DFT results

* Sc4InN5 (C2/m): PET-MAD-S 1.6 (machine-learned potential) (remark: without LO-TO splitting) top zone-centre optical mode 599 1/cm
* TaNb2C3 (I4/mmm), (001) surface, 20.0 Å film: DFT-PBE (remark: doubtful: it includes the strain energy of another functional's geometry) specific surface energy 1.43 J/m²
* Fe, (111) film, about 8 Å thick, with Ni for the outermost Fe: DFT-PBE average DOS within approximately ±0.2 eV of the Fermi level 0.955 states/eV per atom, spin polarization around the Fermi energy -47.13 %, largest atomic spin magnetic moment 2.755 Bohr magnetons
* TlBiS2 (R-3m), (11-20) surface, 8.2 Å film: DFT-PBE VBM depth below vacuum 4.67 eV
* Ga2AlAs3 (010) (Imm2), 6.1 Å film: BLYP+D3(BJ) EA 4.41 eV
* ZnSnAsP (Cc): WC theoretical direct band gap 0.367 eV
* Ba2AlNbO6 (P4/mmm), neutral vacant O site (next to 1 Al and 1 Nb), 30-atom cell: AM05 (remark: doubtful: the moment doesn't fit the electron count, so bands are partly filled on this k-mesh) net magnetic moment of the simulation cell (spin only) 0.588 Bohr magnetons, largest atomic spin magnetic moment 0.168 Bohr magnetons
* Nb6C2N (P312): DFT-PBE average DOS within approximately ±0.4 eV of the Fermi level 0.424 states/eV per atom, Nb2N–Nb2C mixing energy (P-31m endmembers as reference) -12.03 meV atom⁻¹
* AlGa3Te2SeS (P3m1): PET-OMAD-S+D3(BJ) (machine-learned potential) isotropic shear modulus μ (Hill approximation) 20.02 GPa, Hill-averaged Young's modulus 50.66 GPa, C11 83.95 GPa, C12 24.95 GPa, C13 15.11 GPa, C33 55.15 GPa
* In2Ga2Se3Te (P3m1), neutral In-on-Te antisite defect, 32-atom cell, from the pure elements: optB86b-vdW (remark: doubtful: it includes the strain energy of another functional's geometry) formation energy 1.30 eV
* LaCoAl4 (Pmma), neutral Al-on-Co antisite defect, 24-atom cell: DFT-PBE average DOS within approximately ±0.4 eV of the Fermi level 0.443 states/eV per atom
* CsRbSnI6 (F-43m), Al substituting for Sn, 1 in 4: DFT-PBEsol substitution energy -0.35 eV
* InGaN2 (P3m1), Hg substituting for In, 1 in 9: B3LYP theoretical width of the largest electronic gap close to E_F 0.663 eV, theoretical E_LUMO − E_HOMO 0.000 eV, net magnetic moment of the simulation cell (spin only) 0.998 Bohr magnetons, largest atomic spin magnetic moment 0.180 Bohr magnetons; vs experimental value: In0.5Ga0.5N (alloy, wurtzite, P63mc): band gap = 1.75 eV (film, 295 K, optical absorption)
* Fe2CoZn (P4/mmm), substitutional Cr on the Fe site, 25% Cr: DFT-PBE cell parameter a 3.599 Å, unit-cell parameter c 3.682 Å, ⟨d⟩ from the doped site to its 12 NNs 2.564 Å
* Au3CuNi2Sn2 (Amm2), Zn substituting for Cu, 1 in 4: DFT-r2SCAN average DOS within approximately ±0.4 eV of the Fermi level 0.454 states/eV per atom
* CsRbSnBr3I3 (C2): DFT-PBEsol calculated density 4.557 g/cm³, avg. NN distance r_NN 2.991 Å, cell parameter a 11.07 Å, unit-cell edge length b 11.29 Å, unit-cell parameter c 7.833 Å, angle between the a and c axes of the conventional cell 134.5 deg
* MoSSe (P-3m1), freestanding sheet, 4 layers: optB88-vdW cleavage energy E_cl 0.46 J/m²
* In2GaPAs2 (010) (Cm), 4.2 Å film: RPBE EA 3.42 eV
* BiSbSeTe2, neutral vacant Te site (site 3 of 4) in a sheet, 20-atom cell, from the pure elements: DFT-PBEsol formation energy 1.41 eV
* Sn2GeSi5 (Cmm2), As substituting for Si (site 3 of 3), 1 in 20: DFT-PBE (remark: doubtful: it includes the strain energy of another functional's geometry) substitution energy 0.27 eV
* CdHgSe2 (P3m1), (11-20) surface, 8.8 Å film: Stillinger-Weber (force field) specific surface energy 0.66 J/m²
* Zr4CN3 (C2/m), (010) surface, 4.9 Å film: DFT-PBEsol specific surface energy 3.18 J/m²
* HgZnSe2 (11-20) (R3m), 6.2 Å film: DFT-r2SCAN VBM depth below vacuum 5.77 eV
* TiMo (Pm-3m), Hf substituting for Ti, 1 in 16: TPSS (remark: doubtful: it includes the strain energy of another functional's geometry) substitution energy 0.25 eV
* Tl2SnCl6 (111) (Fm-3m), 17.8 Å film: HSE06@PBE EA 4.51 eV
* MgZnV2F10 (C2): SCAN (remark: doubtful: it includes the strain energy of another functional's geometry) MgVF5–ZnVF5 mixing energy (C2/c endmembers as reference) 0.364 meV atom⁻¹
* CoNi3Si8 (C2/m), Pt substituting for Ni (site 2 of 2), 1 in 9: DFT (LDA) cell parameter a 6.568 Å, unit-cell edge length b 3.787 Å, unit-cell parameter c 12.61 Å, ⟨d⟩ from the doped site to its 8 NNs 2.448 Å, ΔV/V (per-atom volumes) 1.998 %
* chalcopyrite CuAlS2 (110), 7.5 Å film: DFT-PBE avg. NN distance r_NN 2.240 Å, geometric slab thickness excluding atomic radii 6.401 Å, separation of the closest pair of atoms 2.174 Å
* Mg2SnZnO4 (Cmmm): WC ΔE_f -1.89 eV atom⁻¹
* CoFe (Cmme), (010) surface, 7.9 Å film: WC specific surface energy 2.92 J/m²
* Si5C4Ge (I-4m2), substitutional P on the C site (site 1 of 2), 12.5% P: DFT-PBEsol average DOS within approximately ±0.4 eV of the Fermi level 0.171 states/eV per atom
* Sn3ZnO4 (Pmm2), neutral vacant Sn site (site 1 of 2), 32-atom cell, from the pure elements: MACE-MPA-0 (machine-learned potential) (remark: doubtful: it includes the strain energy of another functional's geometry) formation energy 1.16 eV